1. ordered Ga0.25Al0.75As in R3m: r2SCAN mass density 4.09 g/cm^3, E_compound − E_competing phases 1 meV atom⁻¹, E_coh 3.72 eV atom⁻¹
2. NbFeSb (niobium iron antimonide) in F-43m: r2SCAN magnetic moment 0.00 μB/atom
3. MoS4 (molybdenum tetrasulfide) in P2/m: r²SCAN+rVV10 mass density 3.42 g/cm^3, E_compound − E_competing phases 146 meV atom⁻¹, E_coh 4.11 eV atom⁻¹
4. HBO2 (metaboric acid) in Cc: r2SCAN magnetic moment 0.00 μB/atom
5. CrNbO4 in P-1: HSEsol calculated E_gap 2.96 eV; vs observed: CrNbO4 (alloy, P42/mnm): band gap = 2.39 eV (UV-vis diffuse reflectance)
6. MgNi3O7 in P-1, (001) surface, no spin: r2SCAN valence band maximum below the vacuum level 6.17 eV
7. C8 Cl4 Mo2 N1 O2 in Cmmm: r²SCAN+rVV10 (remark: the magnetic order is undecided) highest magnetic moment on any atom 0.08 μ_B, saturation magnetization 0.01 T, spin polarization ratio at the Fermi energy (absolute value) 1 %, magnetic energy difference ΔE = E_other − EFM (lowest-energy other order) 3 meV per magnetic atom
8. H1 N1 V2(01-11) surface in P-3m1: PBEsol work function φ 3.96 eV
9. Cu3 K2 O12 Se4 in C2/m: r²SCAN+U magnetic moment 0.00 μB/atom
10. TlSbTe2 (thallium antimony telluride) in R-3m: r2SCAN V/N 34.2 Å³ per atom; vs observed: volume = 32.93 Å³/atom (diffraction)
11. Li5Cu2Al2 in P-3m1: r2SCAN bulk modulus K 45 GPa
12. aragonite-type lanthanum borate: HSE06 formation energy -3.22 eV atom⁻¹